Sr4Te3S [Pm-3m]; DFT-PBEsol; theoretical electronic band gap 1.69 eV
In2HgSe4 [C2]; PBE0@PBE; theoretical electronic band gap 2.07 eV; vs observed: In2HgSe4 (I-4): band gap 1.58 eV (experimental column of Table 2)
rock-salt SrTe(110) slab, 11.9 Å film; HSE06+D3(BJ); theoretical electronic band gap 2.17 eV; vs observed: bulk SrTe (Fm-3m): smallest direct gap 3.6 eV (optical spectroscopy)
GaInSc2Si4O14 [C2]; HSEsol; theoretical electronic band gap 5.66 eV
TaV2NbO10 [Amm2]; DFT-HSE06; theoretical electronic band gap 2.81 eV
Ga2CO [P3m1], (11-20) surface, 9.9 Å film; PBE+D3; theoretical electronic band gap 0.00 eV
In4NPAs2(11-20) slab [R3m], 8.1 Å film; DFT-r2SCAN; theoretical electronic band gap 0.92 eV
In3GaAl2P2As4 [P1]; HSE06@PBE; theoretical electronic band gap 1.46 eV
Si; DFT-r2SCAN; theoretical electronic band gap 0.78 eV; vs observed: band gap 1.17 eV (diamond)
Ga4As3N [P-43m]; PBE+D3(BJ); theoretical electronic band gap 0.00 eV
BiSbSe3 [C2/m]; r2SCAN+D3(BJ) (remark: doubtful: the gap is so narrow that the bands may be crossed or inverted); theoretical electronic band gap 0.13 eV
chalcopyrite SnZnP2; PBE0@PBE; theoretical electronic band gap 2.31 eV; vs observed: band gap 1.66 eV (chalcopyrite, at Γ)
Al2NP(11-20) slab [R3m], 8.7 Å film; DFT-HSE06; theoretical electronic band gap 1.53 eV
SnGe(110) slab [F-43m], 4.4 Å film, hydrogen-capped; DFT-PBEsol; theoretical electronic band gap 1.39 eV
wurtzite HgS [P63mc], (10-10) surface, 10.8 Å film; WC; theoretical electronic band gap 0.78 eV; vs observed: bulk HgS (α (trigonal)): band gap 2.0 eV
Ni2O3 [R-3c], (0001) surface, 8.8 Å film; DFT (LDA); theoretical electronic band gap 0.00 eV
VBiN2F2(010) slab [Cmmm], 3.8 Å film; DFT (LDA); theoretical electronic band gap 0.00 eV
Li2NbBiO6 [R-3]; DFT-PBEsol; theoretical electronic band gap 1.40 eV
In3NP2(11-20) slab [P3m1], 5.9 Å film; DFT-HSE06; theoretical electronic band gap 1.35 eV
InSe [R3m], freestanding sheet, 3 layers; HSE06@PBE; theoretical electronic band gap 1.38 eV; vs observed: InSe (R3m): band gap 1.55 eV (nanostructure, 4 layers, 300 K, Photoluminescence)
wurtzite AlAs; HSE06@PBE; theoretical electronic band gap 2.40 eV; vs observed: AlAs (F-43m): band gap 2.16 eV (approximate)
Zn3MgO4(010) slab [Cm], 8.1 Å film; DFT-r2SCAN; theoretical electronic band gap 2.19 eV; vs observed: Zn3MgO4 (alloy, P63mc): band gap 3.83 eV (film, optical absorption)
SrHfO3 [Imma]; DFT-PBE; theoretical electronic band gap 3.99 eV; vs observed: SrHfO3 (cubic perovskite, Pm-3m): band gap 6.1 eV
Mg2Ir5CoB2 [P4/mbm]; r2SCAN+rVV10; theoretical electronic band gap 0.00 eV